Calculated properties

| Crystal | Space group | Case | Theory | Volume [Å³/atom] | expt. |
|---|---|---|---|---|---|
| Ag2TiS3 | Cc | - | HSE06 hybrid DFT | 23.0 | - |
| Co<sub>6</sub>Zn<sub>3</sub>Sn<sub>2</sub>Pb | Immm | - | r2SCAN meta-GGA | 13.5 | - |
| IrB2 | Pmmn | - | rSCAN | 9.6 | - |
| CdAl<sub>2</sub>SeTe<sub>3</sub> | P1 | - | PET-OMat-S+D3(BJ) (machine-learned potential) | 30.1 | - |
| Y2HfTi3Ir4 | C222 | +0.8% uniaxial strain along [100] | r2SCAN meta-GGA | 19.9 | - |
| NiPtAl<sub>2</sub> | P4/mmm | - | r2SCAN meta-GGA | 13.2 | - |
| InTaO<sub>4</sub> | C2/m | +1.5% [010] uniaxial strain | DFT-LDA | 14.0 | unstrained InTaO4 (P2/c): volume 11.98 Å³/atom (diffraction) |
| Ta<sub>4</sub>Rh<sub>3</sub>Au<sub>5</sub> | Cm | - | r2SCAN-L | 16.7 | - |
| ZrMo<sub>2</sub>Se<sub>8</sub> | C2/m | - | rVV10 | 26.4 | - |
| BTeF | R3m | - | DFT-LDA | 18.7 | - |
| Ti<sub>2</sub>CuAg<sub>3</sub> | P-6m2 | -1.5% equibiaxial strain in (11-20) | HSE06 hybrid DFT | 15.9 | - |
| ordered MgS<sub>0.5</sub>Se<sub>0.5</sub> | P-4m2 | -2.4% [001] uniaxial strain | PET-MAD-S 1.6 (machine-learned potential) | 24.4 | - |
| ZnSn<sub>3</sub>O<sub>4</sub> | Pmm2 | - | r2SCAN+rVV10 | 16.9 | - |
| KNaO<sub>6</sub>At<sub>2</sub> | R3 | - | PET-MAD-S 1.6 (machine-learned potential) | 16.6 | - |
| Cu<sub>2</sub>AlTlSe<sub>4</sub> | I-4 | - | r2SCAN meta-GGA | 23.6 | - |
| Y<sub>2</sub>CoPtC | P4/mmm | - | DFT (PBEsol) | 17.1 | - |
| ScSb2Se3SBr | Cm | - | DFT (PBEsol) | 24.9 | - |
| Ca<sub>2</sub>Pd<sub>3</sub>Ge | R-3m | - | SevenNet-0 (machine-learned potential) | 19.1 | - |
| NaMg2AlS4 | I-42m | -2.4% biaxial strain in the (100) plane | DFT (PBEsol) | 21.9 | - |
| BaLi<sub>2</sub>HfSe<sub>3</sub>S | Cm | - | r2SCAN meta-GGA | 26.6 | - |
| GaAlP2 | R-3m | +2% biaxial strain in the (0001) plane | PET-OMAD-S (machine-learned potential) | 21.2 | - |
| As<sub>2</sub>O<sub>2</sub>Se | I4/mmm | - | N12 | 13.8 | - |
| BaCaMgTe<sub>3</sub> | Cmcm | - | DFT (PBEsol) | 33.1 | - |
| HgPb<sub>2</sub>I<sub>4</sub> | C2/m | - | PET-OMAD-S (machine-learned potential) | 46.9 | - |
| Ti<sub>2</sub>NiAu | P4mm | -1.2% equibiaxial strain in (100) | HSEsol | 14.5 | - |
| Ga9NAs8 | P31m | +2.4% biaxial strain in the (10-10) plane | PET-MAD-S 1.6+D3(BJ) (machine-learned potential) | 21.7 | - |
| La<sub>3</sub>Sb<sub>2</sub>Se | P-3m1 | - | SCAN | 32.6 | - |
| diamond-cubic Ge | Fd-3m | - | DFT (PBEsol) | 22.9 | volume 22.64 Å³/atom (298 K, diffraction) |
| LaYSb | P4/nmm | - | r2SCAN+SOC | 31.4 | - |
| Ga3PAs2 | P3m1 | - | r2SCAN meta-GGA | 21.9 | - |
| BaMgAu<sub>2</sub>Zn | I-4m2 | - | r2SCAN-L | 24.3 | - |
| LaPtIn<sub>3</sub> | I4mm | -1% equibiaxial strain in (001) | r2SCAN meta-GGA | 24.7 | - |